Simulation summary

* ZnGeN2 (space group R-3m): AM05 calculated smallest direct gap 1.065 eV [observed: ZnGeN2 (beta-NaFeO2-type orthorhombic, Pna21): band gap = 3.4 eV (powder, UV-vis diffuse reflectance)]
* Ag2Al2STe2Se (space group No. 5): LDA calculated band gap 0.97 eV
* scandium monotelluride (space group No. 194), 1.5 GPa: PET-OMat-S (machine-learned potential) (remark: without LO-TO splitting) top optical phonon 222 cm⁻¹
* cobalt(III) bromide (space group No. 12), at the lattice parameters of RhBr3: rVV10 lowest optical phonon at the zone centre (negative if imaginary) 70.75 cm⁻¹
* Ba3Mg3AsP2H3 (space group No. 146): BLYP volume 23.4 Å³ per atom
* Ag3Cd2BiO6 (space group No. 12): MACE-MPA-0 (machine-learned potential) volume 16.6 Å³ per atom
* Ca4SeTe3 (space group Cmmm), +3% uniaxial strain along [010]: MN15-L calculated band gap 1.91 eV
* V4GaSnC2 (space group No. 187): PET-MAD-S 1.6 (machine-learned potential) energy of formation -0.50 eV per atom
* ZrSnSe3Te (space group No. 156), at the lattice parameters of ZrPtSe3Te: r2SCAN+rVV10 mean distance to the nearest neighbour 2.718 Å, mean distance from the Sn site to its 6 nearest neighbours 2.779 Å
* Cu3Ni (space group No. 225): LDA volume 10.7 Å³ per atom
* K2In2SiGe3O12 (space group No. 1): PBEsol (remark: doubtful) hole mass (harmonic mean over directions) 4.396 m_e
* CaPd2Au4 (space group I4/mmm): PBEsol bulk modulus 136 GPa
* CZTSe (space group No. 121): HSE03 calculated band gap 0.45 eV [observed: Cu2ZnSnSe4 (I-4): band gap = 1.04 eV]
* double perovskite strontium aluminum tantalate (space group No. 225), +1.2% axial strain in the [001] direction: PBEsol (remark: without LO-TO splitting) top optical phonon 853 cm⁻¹
* Ga7P6As (space group R3m): r2SCAN (remark: without LO-TO splitting) top optical phonon 391 cm⁻¹
* PtCu2Al (space group No. 119): r2SCAN volume 13.0 Å³ per atom
* ScTiNbAu (space group No. 99): PET-OMat-S (machine-learned potential) bulk modulus 108 GPa
* BaSr2CaSe3S (space group Pm): PBEsol hole mass (harmonic mean over directions) 0.428 m_e, shear modulus (Hill average) 28.76 GPa, Young's modulus (Hill average) 71.61 GPa, highest zone-centre vibration of the computed cell 220.5 cm⁻¹, energy of mixing from BaSr2CaSe4 and BaSr2CaS4 in the P2/m structure 10.64 meV/atom, Poisson's ratio (Hill average) 0.245
* ordered Sn0.25Si0.75 (space group No. 160), -1.6% isotropic strain within the (0001) plane: B1WC calculated smallest direct gap 1.303 eV
* MgP2 (space group No. 33): r2SCAN mean electron mass 0.50 electron masses
* In3SnPb2Sb3 (space group No. 146): r2SCAN density 7.540 g/cm³, mean distance to the nearest neighbour 3.031 Å, lattice constant a 7.591 Å, lattice constant c 16.46 Å, mean distance from Sn to its 6 nearest neighbours 3.107 Å, mean distance from Pb to its 6 nearest neighbours 3.205 Å
* PbCd4SeTe4 (space group No. 160): r2SCAN density 5.753 g/cm³, mean distance to the nearest neighbour 2.817 Å, lattice constant a 4.583 Å, lattice constant c 59.33 Å, mean distance from the Pb site to its 4 nearest neighbours 3.143 Å
* dinickel phosphide (space group No. 189): PBEsol density of states within about 0.2 eV of the Fermi level 0.604 states/eV per atom
* AgCu2PS4 (space group Pmn21), -1.6% biaxial strain in the (001) plane: PBEsol+D3 volume 17.2 Å³ per atom
* InGaAlBSb4 (space group No. 82): SCAN volume 27.2 Å³ per atom
* CdScSe2 (space group P4/mmm): PET-OMat-S (machine-learned potential) shear modulus (Hill average) 20.94 GPa, Young's modulus (Hill average) 56.33 GPa, elastic constant C11 105.1 GPa, elastic constant C12 56.25 GPa, elastic constant C13 34.77 GPa, elastic constant C33 90.44 GPa
* manganese gallium selenide (space group No. 121): PBEsol0 calculated band gap 2.55 eV [observed: MnGa2Se4 (defective chalcopyrite, I-4): band gap = 2.67 eV (single crystal, 0 K, temperature-dependent optical absorption)]
* Y2HfC3 (space group No. 139): rMS-RPBEl calculated band gap 0.00 eV
* Ti3VC2As2 (space group P3m1), on the lattice of Ti3VC2Sb2: r2SCAN calculated band gap 0.00 eV
* NbV3Ni8 (space group Immm), +1% biaxial strain in the (001) plane: r2SCAN (remark: without LO-TO splitting) top optical phonon 285 cm⁻¹
* CeNi2B2C (space group I4/mmm): PBEsol density 7.422 g/cm³, mean distance to the nearest neighbour 1.861 Å, lattice constant a 3.591 Å, lattice constant c 10.10 Å, mean distance from the Ce site to its 4 nearest neighbours 2.539 Å [observed: a = 3.638 Å (298 K)]
* CrB-type vanadium monoboride: SCAN+rVV10 density of states within about 0.2 eV of the Fermi level 0.284 states/eV per atom, mean Fermi velocity 4.204 10⁵ m/s